First-principles data

We ran r2SCAN+D3(BJ) on TeSe in P2, monoclinic and found that its lattice constant a is 5.482 Å, its lattice constant b is 4.370 Å and its lattice constant c is 7.757 Å.
Experiment gives Ni (Fm-3m) a mean surface energy of 1.82 J/m². When the (111) surface plane of Ni (8.1 Å film) is calculated with MEAM (force field), the surface energy is 1.60 J/m2.
When SnSi$_{3}$Ge$_{4}$ in Cm, monoclinic is calculated with WC, the theoretical gap between filled and empty levels is 0.115 eV.
Experiment gives GaN (F-43m) a band gap of 3.3 eV (zincblende, 0 K, direct). When zinc-blende GaN in F-43m is calculated with PBEsol+D3, the theoretical smallest direct gap is 1.831 eV.
We ran EAM (force field) on Fe$_{3}$Co in Pmma, orthorhombic and found that its bulk modulus is 179 GPa.
As measured, BN (hexagonal (layered), P63/mmc) has a smallest direct gap of 6.42 eV (film, 300 K, photocurrent excitation spectroscopy). We ran HSE06@PBE on rhombohedral BN and found that its theoretical smallest direct gap is 6.124 eV.
Experiment gives undoped SiC (P63mc) a band gap of 3.33 eV (optical). When carbon-site germanium (GeC) in wurtzite SiC (1 in 18) is calculated with HSE06@PBE, the theoretical widest gap near the Fermi level is 2.439 eV and the theoretical gap between filled and empty levels is 2.439 eV.
We ran PBE on ScAuGe in P4/nmm, tetragonal and found that its lattice constant a is 4.739 Å, its lattice constant c is 5.910 Å, its density is 7.871 g/cm³, its mean distance to the nearest neighbour is 2.783 Å and its shortest distance between two atoms is 2.764 Å.
We ran PBEsol on the (10$\bar{1}$0) surface plane of B$_{6}$N$_{3}$As$_{2}$P in P31m, trigonal (4.5 Å film) and found that its theoretical band gap is 0.00 eV.
We ran PBE on the (100) surface plane of NbMo in P2/m, monoclinic (3.7 Å film) and found that its density of states within about 0.2 eV of the Fermi level is 1.141 states/eV per atom.
We ran PBE on the (11$\bar{2}$0) surface plane of CuPt-ordered Ga$_{2}$PAs (7.8 Å film) and found that its surface energy is 0.62 J/m2.
We ran r2SCAN on the (110) surface of LiGe2N3 in Cmc21 (4.8 Å film) and found that its ionization energy is 5.54 eV.